HSEsol predicts that MgNbCo$_2$ (space group #123) (on the lattice of MgNbPt2) has a density of states within about 0.2 eV of the Fermi level of 0.373 states/eV per atom.

DFT-PBEsol gives Sr2Au3Sn (space group R-3m) a density of states within about 0.2 eV of the Fermi level of 0.420 states/eV per atom, a shear modulus (Hill average) of 28.03 GPa, a Young's modulus (Hill average) of 74.32 GPa, an elastic constant C11 of 105.3 GPa, an elastic constant C12 of 46.22 GPa and an elastic constant C13 of 55.08 GPa.

rev-vdW-DF2 predicts that C15 TaCr$_2$ has a density of states within about 0.2 eV of the Fermi level of 1.033 states/eV per atom.

DFT-HSE06 predicts that AlNb$_2$Ru$_3$ (space group #123) has a density of states within about 0.2 eV of the Fermi level of 0.424 states/eV per atom.

SCAN gives Ti$_2$Ni (space group #139) (on the lattice of Ti2Au) a density of states within about 0.2 eV of the Fermi level of 0.974 states/eV per atom and a mean Fermi velocity of 3.081 10⁵ m/s.

SOGGA predicts that Zr$_3$IrZnNiAl$_3$ (space group #174) has a density of states within about 0.2 eV of the Fermi level of 0.401 states/eV per atom.

DFT-r2SCAN gives TiAuZnSi (space group #47) a density of states within about 0.2 eV of the Fermi level of 0.374 states/eV per atom and a mean Fermi velocity of 5.366 10⁵ m/s.

mBEEF gives Fe5Rh (space group C2/m) a density of states within about 0.2 eV of the Fermi level of 0.532 states/eV per atom, a spin polarisation near the Fermi level of -43.90 % and a largest spin moment on one atom of 2.874 μB.

DFT-r2SCAN predicts that Ta$_8$Cu (space group #139) has a density of states within about 0.2 eV of the Fermi level of 0.861 states/eV per atom.

DFT-PBEsol gives MnPtNi4 (space group Cmmm) (+1.5% uniaxial strain along [100], other dimensions held) a density of states within about 0.2 eV of the Fermi level of 1.052 states/eV per atom, a spin polarisation near the Fermi level of -35.01 %, a largest spin moment on one atom of 3.320 μB, an energy relative to the unstrained cell of 2.443 meV/atom and a uniaxial stress, positive in tension of 4.444 GPa.

DFT (LDA) gives Fe$_3$Cu (space group #194) a density of states within about 0.2 eV of the Fermi level of 1.592 states/eV per atom, a spin polarisation near the Fermi level of -14.28 % and a largest spin moment on one atom of 2.123 μB.

LDA (VWN) gives ScAgCuCd (space group #216) a density of states within about 0.2 eV of the Fermi level of 0.645 states/eV per atom and a mean Fermi velocity of 4.989 10⁵ m/s.

DFT-HSE06 gives WPt (space group #51) (remark: doubtful: the average over energy may be far from the value at the Fermi level itself, and can even change the other way) a density of states within about 0.2 eV of the Fermi level of 0.387 states/eV per atom.

DFT-PBEsol predicts that Sr$_2$Ni$_2$Ru$_2$Si$_3$Ge (space group #5) (-0.75% biaxial strain in the (001) plane) has a density of states within about 0.2 eV of the Fermi level of 0.396 states/eV per atom, an energy relative to the unstrained cell of 1.276 meV/atom and a mean in-plane stress, positive in tension of -1.615 GPa.

DFT-r2SCAN gives MoPt$_5$ (space group #65) (on the lattice of FePt5) a density of states within about 0.2 eV of the Fermi level of 1.020 states/eV per atom.

DFT (LDA) gives Cr2Se3 (space group R-3c) a density of states within about 0.2 eV of the Fermi level of 0.142 states/eV per atom, a spin polarisation near the Fermi level of 84.03 % and a largest spin moment on one atom of 2.925 μB. In the lab, Cr2Se3 (R-3) shows an ordered moment of 2.6 μB (for Cr, 6.5 K, quoted from the magnetic structure study of Adachi et al.).

DFT-PBEsol gives Pb3HgTe4 (space group R3m) (on the lattice of Cd3HgTe4) (remark: doubtful) a density of states within about 0.2 eV of the Fermi level of 0.303 states/eV per atom.

DFT-r2SCAN predicts that HfNb2WP4 (space group Pmm2) has a density of states within about 0.2 eV of the Fermi level of 0.323 states/eV per atom.

DFT-r2SCAN gives CaCu$_4$P$_2$ (space group #166) (-0.5% biaxial strain in the (0001) plane) a density of states within about 0.2 eV of the Fermi level of 0.192 states/eV per atom, an energy relative to the unstrained cell of 0.565 meV/atom and a mean in-plane stress, positive in tension of -1.274 GPa.

DFT (LDA) predicts that Zr$_3$STe$_5$ (space group #156) has a density of states within about 0.2 eV of the Fermi level of 0.335 states/eV per atom.

GFN1-xTB (tight binding) gives Si5C2Ge3 (space group R3m) (at 2 GPa) a density of states within about 0.2 eV of the Fermi level of 0.112 states/eV per atom.

optB88-vdW predicts that MgPtPdGe (space group #47) has a density of states within about 0.2 eV of the Fermi level of 0.468 states/eV per atom and a mean Fermi velocity of 6.078 10⁵ m/s.

DFT-HSE06 predicts that HfTiCSb (space group P63mc) has a density of states within about 0.2 eV of the Fermi level of 0.443 states/eV per atom.

optB88-vdW gives BaPdGe$_3$ (space group #107) a density of states within about 0.2 eV of the Fermi level of 0.414 states/eV per atom.

DFT-HSE06 predicts that CaRu$_2$GeAs (space group #107) (-0.5% biaxial strain in the (100) plane) has a density of states within about 0.2 eV of the Fermi level of 0.373 states/eV per atom, an energy relative to the unstrained cell of 0.686 meV/atom and a mean in-plane stress, positive in tension of -1.201 GPa.

WC predicts that TaPt (space group P4/mmm) has a density of states within about 0.2 eV of the Fermi level of 0.566 states/eV per atom and a mean Fermi velocity of 6.215 10⁵ m/s.

DFT-PBEsol predicts that NaBVO4 (space group I-4) has a density of states within about 0.2 eV of the Fermi level of 0.410 states/eV per atom, a spin polarisation near the Fermi level of 100 % and a largest spin moment on one atom of 0.777 μB.

TM gives MgAlIn$_2$ (space group #119) a density of states within about 0.2 eV of the Fermi level of 0.396 states/eV per atom and a mean Fermi velocity of 12.52 10⁵ m/s.

DFT-HSE06 predicts that In2Ga2N3Sb (space group Amm2) (remark: doubtful) has a density of states within about 0.2 eV of the Fermi level of 0.109 states/eV per atom.

DFT-PBEsol gives BaSi$_2$ (space group #164) (on the lattice of CaSi2) a density of states within about 0.2 eV of the Fermi level of 0.352 states/eV per atom and a mean Fermi velocity of 5.990 10⁵ m/s.

DFT-r2SCAN gives Pt$_3$Ag$_2$Cu (space group #164) (+2% uniaxial strain along [11-20]) a density of states within about 0.2 eV of the Fermi level of 0.401 states/eV per atom, an energy relative to the unstrained cell of 3.953 meV/atom and a uniaxial stress, positive in tension of 3.986 GPa.

DFT-PBEsol predicts that Ta$_2$Nb$_5$ (space group #166) has a density of states within about 0.2 eV of the Fermi level of 1.429 states/eV per atom, a shear modulus (Hill average) of 43.12 GPa, a Young's modulus (Hill average) of 120.2 GPa, an elastic constant C11 of 241.8 GPa, an elastic constant C12 of 159.2 GPa and an elastic constant C13 of 164.6 GPa.